Cd1 Mg1 S2 [No. 156], at the lattice parameters of MgZnS2 | HSEsol | computed band gap: 3.3 eV
Mo1 Se2 Ta2 Te4 [No. 156] | r²SCAN | computed band gap: 0.0 eV
TiV2Mo [Fm-3m] | HISS | computed band gap: 0.0 eV
Sc5MnPd4 [P4/mmm], spins alternating (110) planes | PBEsol+SOC | computed band gap: 0.0 eV
Hf1 Se6 Ti1 Zr1 [No. 149] | HSE06+D3 | computed band gap: 0.7 eV
TiV5Cr2 [I4/mmm], on the lattice of TiV5W2 | GGA-PBEsol | computed band gap: 0.0 eV
Na1 Sb1 Te2 [No. 38], P1-type order, 50% pairs of dissimilar atoms | Hartree-Fock | computed band gap: 5.2 eV; vs experiment: Na1 Sb1 Te2 (alloy, Fm-3m): band gap 0.47 eV
Ag1 Ni3 Sb1 Sn2 [No. 8], pressurized to 16 GPa | GGA-PBEsol | computed band gap: 0.0 eV
As4 Ga3 In3 N2 [No. 156] | PBE0 | computed band gap: 0.8 eV
Cd1 Ce1 Cu1 [No. 189] | HSE12s | computed band gap: 0.0 eV
Au7 Ni2 [No. 162] | PBEsol+DMFT | computed band gap: 0.0 eV
Fe7 In1 N2 [No. 225], biaxially strained by -0.75% in the (001) plane | HISS | computed band gap: 0.0 eV
Ca2 Ni2 O5 [No. 123], biaxially strained by +1.2% in the (110) plane | PBEsol+DMFT | computed band gap: 0.0 eV
Br1 C3 Cl3 N2 S3 [No. 11] | r²SCAN+D3(BJ) | computed band gap: 2.0 eV
WRu [Pm-3m], on the lattice of TiRu | AM05+SOC | computed band gap: 0.0 eV; vs experiment: unstrained WRu (phase not stated): band gap 0 eV (a metal, no gap)
CH6BF4N3 [No. 160], pressurized to 2 GPa | GLLB-SC | computed band gap: 9.0 eV; vs experiment: CH6BF4N3 (R3m) at ambient pressure: optical gap 6.42 eV (UV transmission cut-off edge)